Simulation summary

[PET-OMAD-S+D3(BJ) (machine-learned potential)] BiSbSeTe2 [C2/m, no. 12], biaxial ε_∥ = +1.6%, (100) plane: volume per atom = 29.2 Å^3/atom
[CHGNet 0.3.0 (machine-learned potential)] SnCuRhMn [F-43m, no. 216], P = 15 GPa: volume per atom = 14.0 Å^3/atom
[r²SCAN+D3(BJ)-ATM] Mo2SSe3 [P3m1, no. 156]: volume per atom = 20.1 Å^3/atom
[GGA-PBEsol] HfGeSi4N8 [Pm]: volume per atom = 11.7 Å^3/atom
[PET-OMat-S (machine-learned potential)] Zn5S4Se [R3m, no. 160], P = 6 GPa: volume per atom = 19.3 Å^3/atom
[GGA-PBE] Mg2SrN2 [P-3m1, no. 164]: volume per atom = 14.7 Å^3/atom
[GGA-PBE] SnGeS4 [Cmmm, no. 65]: volume per atom = 22.4 Å^3/atom
[AM05] manganese diboride (MnB2) [P6/mmm, no. 191], biaxial ε_∥ = -3%, (0001) plane: volume per atom = 7.1 Å^3/atom; vs measured: unstrained MnB2 (P6/mmm): volume = 7.93 Å³/atom (diffraction)
[PET-MAD-S 1.6 (machine-learned potential)] MgHgSe2 [P3m1, no. 156]: volume per atom = 28.1 Å^3/atom
[GFN1-xTB (tight binding)] Ga2PAs [P-4m2, no. 115]: volume per atom = 23.2 Å^3/atom
[PET-OMat-S+D3(BJ) (machine-learned potential)] TiZrPbSrO6 [F-43m, no. 216], biaxial ε_∥ = +1.2%, (001) plane: volume per atom = 13.4 Å^3/atom
[MACE-MPA-0 (machine-learned potential)] Si4GeC3 [Cm, no. 8], uniaxial strain ε = +1.5% along [010]: volume per atom = 13.0 Å^3/atom